Simulation summary

Within DFT-r2SCAN, orthorhombic LaY (Pmmn) is found to have a V_zz at the La nucleus of -6.39 ×10²¹ V/m², a La-site field-gradient asymmetry parameter of 0.25, a La NQCC (absolute value) of 31.8 MHz, a frequency of the uppermost La NQR line of 6.78 MHz, a V_zz at the Y nucleus of -2.07 ×10²¹ V/m² and an Y-site field-gradient asymmetry parameter of 0.19.
Within r2SCAN+rVV10, cubic Pt2AuBi4 (Fd-3m) is found to have a V_zz at the Pt nucleus of 2.15 ×10²¹ V/m², a Pt-site field-gradient asymmetry parameter of 0.00 and a V_zz at the Au nucleus of 0.00 ×10²¹ V/m².
tetragonal Fe5Rh4Ir (P4/mmm) was studied in DFT-r2SCAN, where its V_zz at the Ir nucleus equals 0.34 ×10²¹ V/m², its Ir-site field-gradient asymmetry parameter equals 0.00, its Ir NQCC (absolute value) equals 6.78 MHz and its frequency of the uppermost Ir NQR line equals 3.39 MHz.
In experiments on AgBr (Fm-3m), the band gap is 2.5 eV (powder, UV-vis diffuse reflectance). Within G0W0 and the Bethe-Salpeter equation, for the lowest exciton, which may be dark or indirect, rock-salt AgBr (Fm-3m) (geometry optimized with r2SCAN) (remark: estimated for the indirect exciton, with the direct one at 3.93 eV) is found to have a calculated optical bandgap of 2.42 eV.
orthorhombic Zr2Co2Al (Cmmm) was studied in r2SCAN with spin–orbit coupling, where its magnetocrystalline anisotropy constant equals 0.057 MJ/m³ and its E_MCA equals 0.015 meV per magnetic atom.
Within r2SCAN+U, Bi2CuIrO8 (Cmmm) is found to have a V_zz at the Ir nucleus of -16.7 ×10²¹ V/m², an Ir-site field-gradient asymmetry parameter of 0.60, an Ir NQCC (absolute value) of 330 MHz and a frequency of the uppermost Ir NQR line of 175 MHz.
Within r2SCAN with spin–orbit coupling, tetragonal Zr2CrNiIr2Al2 (P-4m2) is found to have an orbital moment per Zr atom (M ∥ c) of -0.012 μB, an orbital moment per Cr atom (M ∥ c) of 0.026 μB, an orbital moment per Ni atom (M ∥ c) of 0.040 μB, an orbital moment of Zr for a-axis magnetisation of -0.018 μB and an orbital moment of Cr for a-axis magnetisation of 0.006 μB.
Holes in KNOF2 (Pnma) was studied in HSE06 with spin–orbit coupling (remark: The holes are so heavy that they may hop rather than move in bands, which the calculation assumes), where its thermopower S with 1e+18 carriers/cm³ at 600 K equals 898 uV/K, its thermopower S with 1e+19 carriers/cm³ at 600 K equals 699 uV/K, its thermopower S with 1e+20 carriers/cm³ at 600 K equals 500 uV/K and its thermopower S with 1e+21 carriers/cm³ at 600 K equals 300 uV/K.
Within DFT-r2SCAN, orthorhombic Zr3Ir2PdIn2Al (Amm2) is found to have a V_zz at the Ir nucleus of 41.7 ×10²¹ V/m², an Ir-site field-gradient asymmetry parameter of 0.34, an Ir NQCC (absolute value) of 822 MHz and a frequency of the uppermost Ir NQR line of 419 MHz.
Within DFT-HSE06, Fr2LiYbBr6 (Fm-3m) is found to have a calculated minimum direct band gap of 2.44 eV.
tetragonal ScCoRh2B (P4/mmm) was studied in r2SCAN with spin–orbit coupling, where its orbital moment per Rh atom (M ∥ c) equals 0.002 μB, its orbital moment of Co for a-axis magnetisation equals 0.025 μB and its orbital moment of Rh for a-axis magnetisation equals 0.002 μB.
Within DFT-r2SCAN, orthorhombic NiRuIr2 (Pmmm) is found to have a V_zz at the Ru nucleus of -0.43 ×10²¹ V/m² and a Ru-site field-gradient asymmetry parameter of 0.46.
orthorhombic PtAu2Ga6 (Immm) was studied in DFT-r2SCAN, where its V_zz at the Pt nucleus equals 1.61 ×10²¹ V/m², its Pt-site field-gradient asymmetry parameter equals 0.70, its V_zz at the Au nucleus equals -0.98 ×10²¹ V/m², its Au-site field-gradient asymmetry parameter equals 0.87, its Au NQCC (absolute value) equals 12.9 MHz and its frequency of the uppermost Au NQR line equals 7.23 MHz.
Ni5Cu2Zn2 (P-1) was studied in r2SCAN with spin–orbit coupling, where its E_MCA equals 0.036 meV per magnetic atom.
orthorhombic La3IrAs (Cmcm) was studied in r2SCAN+rVV10, where its elastic anisotropy index Aᵁ equals 2.7.
tetragonal SrAuIn3 (I4mm) was studied in DFT-r2SCAN, where its V_zz at the Au nucleus equals -9.32 ×10²¹ V/m² and its Au-site field-gradient asymmetry parameter equals 0.00.